formula & symmetry & system & method & remark & result & observed \\
\hline
PbBrI & P3m1, no. 156 & biaxially strained by +1.6% in the (0001) plane, cell otherwise fixed & r2SCANh & - & calculated direct band gap 3.324 eV & - \\
HfGeSi₂O₈ & I4̄m2, no. 119 & -1% (110) biaxial strain & SevenNet-0 (machine-learned potential) & - & strain energy Es 2.053 meV/atom; ⟨σ∥⟩ (tension positive) -3.196 GPa & - \\
HfZr₂N₃ & Cm, no. 8 & - & DFT (r2SCAN) & - & length of lattice vector a 12.23 Å; unit-cell edge length b 3.172 Å; cell length c 7.754 Å; theoretical density 9.365 g/cm³; mean nearest-neighbor separation 2.272 Å; angle β between the conventional lattice vectors a and c 108.2 deg & - \\
TiTa₂W₂Cr & C2/m, no. 12 & [100] axis strained uniaxially by +2.4% & DFT (PBEsol) & - & length of lattice vector a 8.911 Å; unit-cell edge length b 5.153 Å; cell length c 5.083 Å; theoretical density 14.27 g/cm³; mean nearest-neighbor separation 2.696 Å; shortest bond length from Ti to its first coordination sphere 2.541 Å & - \\
Ti₂MoCN₂ & P3̄m1, no. 164 & [11̄00] axis strained uniaxially by +0.8% & DFT (r2SCAN) & - & ⟨ε⊥⟩ -0.204 % & - \\
MgZn2O3 & R3 & +2.4% biaxial strain in the (0001) plane & DFT (PBEsol) & - & volume 12 Å³ per atom & - \\
Bi2TaNbO8 & Pm & +1.5% uniaxial strain along [100] & PBE0@PBE & - & calculated direct band gap 4.801 eV & - \\
hexagonal-diamond germanium & P6₃/mmc, no. 194 & +1.2% (0001) biaxial strain & LAK & - & frequency of the lowest Γ-point optical mode (negative values denote imaginary frequencies) 63.85 cm⁻¹ & - \\
lead monoxide (PbO) & Pmn2₁, no. 31 & -0.75% (010) biaxial strain & r2SCAN+rVV10 & - & volume 19 Å³ per atom & unstrained PbO (P4/nmm): volume = 19.88 Å³/atom (300 K, diffraction) \\
CoPd & P6̄m2, no. 187 & - & PET-OMat-S (machine-learned potential) & - & ΔHf 0.1 eV atom⁻¹ & - \\
NbPtAl₂ & I4̄m2, no. 119 & constrained to the NbNiAl₂ lattice & DFT (PBEsol) & - & DOS near EF (about ±0.2 eV) 0.813 states/eV per atom; average Fermi velocity 3.001 10⁵ m/s & - \\
La₂CdMoO₆ & R3̄, no. 148 & - & MACE-MPA-0 (machine-learned potential) & without LO-TO splitting & highest optical phonon frequency at Γ 636 cm⁻¹ & - \\